Crystal & Space group & Case & Method & Mean atomic volume [A^3/atom] & experiment \\
\hline
trigonal Te & P3$_{1}$21 & - & LDA & 32 & volume = 34.00 Å³/atom (diffraction) \\
cubic Ca2Sn & Fm-3m & - & LDA & 34 & - \\
monoclinic GaFe$_{2}$Sb & P2$_{1}$ & -0.8% biaxial strain parallel to (001) & PBE & 15 & - \\
orthorhombic WTiHf$_{2}$Si$_{4}$ & Pmmm & external pressure of 12 GPa & MACE-MPA-0 (machine-learned potential) & 15 & - \\
SiC & P3m1 & - & PBEsol & 11 & SiC (R3m): volume = 10.35 Å³/atom (diffraction) \\
cubic ZrPbO$_{3}$ & - & - & PBE & 15 & ZrPbO3 (Pbam): volume = 14.25 Å³/atom (300 K, diffraction) \\
zinc-blende CdO & - & - & PBE & 17 & CdO (Fm-3m): volume = 12.95 Å³/atom (diffraction) \\
trigonal SnZrSSe$_{3}$ & P3m1 & -2.4% biaxial strain parallel to (0001) & rev-vdW-DF2 & 24 & - \\
rhombohedral Sr$_{6}$Li$_{2}$SbAsO$_{12}$ & R$\bar{3}$ & +1.6% biaxial strain parallel to (11$\bar{2}$0) & r2SCAN & 14 & - \\
trigonal Ta$_{2}$HfCN$_{2}$ & P3m1 & - & PBEsol & 11 & - \\
β-SrSi2 & I41/amd & -2.4% uniaxial strain along [001] & PBEsol & 22 & unstrained SrSi2 (I41/amd): volume = 22.63 Å³/atom (diffraction) \\
monoclinic PtSnSe$_{4}$ & C2/m & - & PBE+D3(BJ) & 23 & - \\
NiAs-type SnCu & P63/mmc & -4.5% uniaxial strain along [0001] & PET-OMat-S (machine-learned potential) & 19 & unstrained SnCu (P63/mmc): volume = 19.33 Å³/atom (diffraction) \\
cubic Cd$_{3}$Mo & Pm$\bar{3}$m & - & PET-OMat-S (machine-learned potential) & 19 & - \\
tetragonal Pb$_{2}$HfBa$_{3}$O$_{9}$ & P4/mmm & - & PBEsol & 15 & - \\
MoGeSi & Cmcm & - & PET-MAD-S 1.6 (machine-learned potential) & 14 & - \\
trigonal TaCrHfN$_{3}$ & P3m1 & - & LDA & 10 & - \\
tetragonal Ni$_{6}$CoFe$_{7}$ & P4/mmm & [001] axis strained uniaxially by +1.2% & PBEsol & 11 & - \\
trigonal Cd$_{6}$S$_{2}$Se$_{3}$Te & P31m & [0001] axis strained uniaxially by +2.4% & PBEsol & 28 & - \\
tetragonal FeNaAs & P4/nmm & -1% biaxial strain parallel to (001) & PET-OMat-S (machine-learned potential) & 18 & - \\
orthorhombic TaTi$_{2}$CrC$_{4}$ & Cmmm & [001] axis strained uniaxially by -1% & PBE & 10 & - \\
hexagonal YLaH$_{6}$O$_{6}$ & P$\bar{6}$ & +1.2% biaxial strain parallel to (0001) & PBEsol & 9 & - \\
hexagonal close-packed Li & - & - & CHGNet 0.3.0 (machine-learned potential) & 21 & volume = 21.34 Å³/atom (78 K, diffraction) \\
hexagonal AlTi$_{6}$SiC$_{4}$ & P$\bar{6}$m2 & - & MACE-MPA-0 (machine-learned potential) & 12 & - \\
monoclinic Ti$_{2}$HfSiO$_{8}$ & Pm & - & r2SCAN & 10 & - \\
TlPbI2Br & P4/mmm & at 6 GPa & BLYP & 41 & - \\
Rb2SnPbI6 & P4/mmm, #123 & - & PBE & 51 & - \\
hexagonal SiSe$_{2}$ & P6$_{2}$22 & - & PBEsol & 31 & SiSe2 (Ibam): volume = 28.28 Å³/atom (diffraction) \\
tetragonal In$_{3}$Ru & P4$_{2}$/mnm & [001] axis strained uniaxially by -3% & PET-OMAD-S (machine-learned potential) & 22 & - \\
orthorhombic Pb$_{2}$ZrO$_{6}$ & C222 & external pressure of 1.5 GPa & PBEsol & 25 & - \\
hexagonal NbHfN$_{2}$ & P$\bar{6}$m2 & +1% biaxial strain parallel to (0001) & PBE & 11 & - \\
tetragonal Fe$_{2}$Sr$_{3}$O$_{5}$Br$_{2}$ & I4/mmm & - & MACE-MPA-0 (machine-learned potential) & 18 & volume = 16.56 Å³/atom (diffraction) \\